First-principles data

When Ga$_6$P$_5$As in R3 is calculated with PBE, the calculated largest energy gap near the Fermi level is 1.149 eV and the calculated gap between the highest occupied and lowest unoccupied levels is 1.149 eV.

When 4H-zinc sulfide (under +2.4% of biaxial strain in the (0001) plane) is calculated with HSE06, the calculated largest energy gap near the Fermi level is 3.042 eV and the calculated gap between the highest occupied and lowest unoccupied levels is 3.042 eV. In experiments on unstrained ZnS (4H, P63mc), the band gap is 3.85 eV.

When Cl substituting for S (Cl$_\text{S}$) in 2H-WSSe (1 in 8) is calculated with HSE06 (remark: doubtful), the calculated largest energy gap near the Fermi level is 0.685 eV and the cell spin magnetic moment is 1 μB. In the lab, WSSe (P3m1) shows an optical gap of 1.89 eV (film, 1 layer, 4 K, reflectance contrast and photoluminescence).

When Si (silicon) in P$\bar{3}$m1 is calculated with rSCAN, the calculated largest energy gap near the Fermi level is 0.643 eV and the calculated gap between the highest occupied and lowest unoccupied levels is 0.643 eV. As measured, Si (α) has a band gap of 1.1 eV.

We ran PBE+U on ordered PbHf$_{0.5}$Ti$_{0.5}$O$_3$ in Amm2 and found that its calculated largest energy gap near the Fermi level is 2.796 eV and its calculated gap between the highest occupied and lowest unoccupied levels is 2.796 eV.

We ran PBEsol on W substituting for Ta (W$_\text{Ta}$) (site 2 of 2) in ordered Ta$_{0.5}$Nb$_{0.5}$N in Cm (1 in 8) and found that its calculated largest energy gap near the Fermi level is 0.461 eV and its calculated gap between the highest occupied and lowest unoccupied levels is 0.000 eV.

We ran HSE06@PBE on MgZn$_5$O$_6$ in R3 and found that its calculated largest energy gap near the Fermi level is 2.973 eV and its calculated gap between the highest occupied and lowest unoccupied levels is 2.973 eV.

We ran HSE06@PBE on a neutral Te vacancy (site 4 of 4) in WMo3Te8 in P-6m2 (36-atom cell) and found that its calculated largest energy gap near the Fermi level is 0.819 eV and its calculated gap between the highest occupied and lowest unoccupied levels is 0.819 eV.

We ran rVV10 on ScGe$_2$SbTe$_5$ in P3m1 and found that its calculated largest energy gap near the Fermi level is 0.428 eV and its calculated gap between the highest occupied and lowest unoccupied levels is 0.428 eV.

We ran HSE06 on NbN (niobium nitride) in I4$_1$md and found that its calculated largest energy gap near the Fermi level is 0.950 eV and its calculated gap between the highest occupied and lowest unoccupied levels is 0.950 eV. Experimentally, NbN (Fm-3m) has a band gap of 0 eV (a metal, no gap).

When Mg substituting for Cu (Mg$_\text{Cu}$) in cuprite cuprous oxide (1 in 16) is calculated with PBEsol, the calculated largest energy gap near the Fermi level is 0.534 eV and the calculated gap between the highest occupied and lowest unoccupied levels is 0.000 eV. In experiments on undoped Cu2O (Pn-3m), the band gap is 2.2 eV (0 K).

We ran r²SCANh on a neutral Bi-on-S antisite in KBiS2 in R-3m (28-atom cell) and found that its calculated largest energy gap near the Fermi level is 1.116 eV, its calculated gap between the highest occupied and lowest unoccupied levels is 0.686 eV, its cell spin magnetic moment is 1 μB and its maximum atom-resolved spin moment is 0.393 μB. In the lab, undoped KBiS2 (R-3m) shows a band gap of 1.55 eV (powder, diffuse reflectance).